DFT results

TiSiO4 (space group C2, No. 5) / rigid-ion Morse (force field) (remark: without LO-TO splitting) / highest phonon wavenumber at q = 0 (without LO–TO splitting) 1031 cm⁻¹
Ge3Sn (space group P2_1/m, No. 11), +0.8% biaxial strain parallel to (001) / r2SCAN / DOS within ~0.2 eV of E_F 0.083 states/eV per atom / energy relative to the unstrained structure 1.056 meV atom⁻¹ / average in-plane normal stress (+ tensile, − compressive) 1.030 GPa
ScAgBr4 (space group P2/m) / PET-OMat-S+D3(BJ) (machine-learned potential) (remark: without LO-TO splitting) / highest phonon wavenumber at q = 0 (without LO–TO splitting) 262 cm⁻¹
TaSbO5 (space group Pm, No. 6) / PBEsol / average electron effective mass 0.47 m_e
SnSSe (space group Cm, No. 8), -1% biaxial strain parallel to (001) / PBE+D3(BJ) / V/N 23.8 Å^3/atom
Pt2Ni3 (space group I4/mmm, No. 139) / r2SCAN / total magnetic moment per atom 0.58 μB per atom
ZnO / PBE0@PBE / theoretical minimum vertical band gap 3.185 eV; vs experiment: band gap 3.44 eV (wurtzite, single crystal, 10 K, photoluminescence)
Cd4ZnO5 (space group I4/m, No. 87) / revPBE / theoretical band gap E_g 0.00 eV; vs experiment: Cd0.8Zn0.2O (alloy, Fm-3m): optical gap 2.52 eV (film, Optical gap)